Compound	Symmetry	Case	experiment	Functional	Remark	Result
PrAlGe	I41md	-	a = 4.25, c = 14.623 Å (295 K, powder X-ray diffraction)	DFT (PBEsol)	doubtful	cell length c 14.79 Å
Ge₄SSe₃	Pm	-	-	r2SCAN+rVV10	-	cell length c 10.87 Å; lattice parameter β (conventional cell) 90.32 °
Zn₂Pt₂La	I4/mmm	Ga_Zn, 25% Ga	-	DFT (r2SCAN)	doubtful	cell length c 11.71 Å
AgNCO	R-3	Ge substituting for C, 8.33% Ge	-	hybrid DFT (HSE06)	-	cell length c 5.731 Å
BaAg2TiF8	P2/m	In substituting for Ti, 1 in 4	-	DFT (r2SCAN)	doubtful: two programs disagree under PBEsol	cell length c 5.477 Å
TiWO₄	I4̄m2	N_O (next to 2 Ti and 1 W), 25% N	-	DFT (r2SCAN)	-	cell length c 9.483 Å; average nearest-neighbor distance at the 3-coordinate dopant site 1.952 Å; change in average atomic volume 8.477 %
Mg₂NaRbP₂	P4mm	As_P (site 2 of 2), 6.25% As	-	hybrid DFT (HSE06)	doubtful	cell length c 7.938 Å; change in average atomic volume 0.368 %
KHTe	P1	-	-	DFT (PBEsol)	doubtful: the k-mesh, or the interpolation on it, may be too coarse	cell length c 6.269 Å
Nb2O5	C2/m	Y substituting for Nb, 1 in 8	-	hybrid DFT (HSE06)	doubtful: two programs disagree under PBEsol	cell length c 6.460 Å
Sn4BiTe5	I4/m	I substituting for Te (next to 1 Bi and 5 Sn), 1 in 15	-	DFT (r2SCAN)	-	cell length c 6.414 Å; average nearest-neighbor distance at the 6-coordinate dopant site 3.385 Å; change in average atomic volume 1.049 %
Hg₃PbSe₄	I4̄2m	-	-	DFT (PBEsol)	doubtful	cell length c 12.55 Å
CuBi₂O₄	P4/ncc	Cl_O, 1 in 16	-	DFT (r2SCAN)	not the ground state	cell length c 5.919 Å; avg. dopant–NN distance 2.372 Å; change in average atomic volume 5.408 %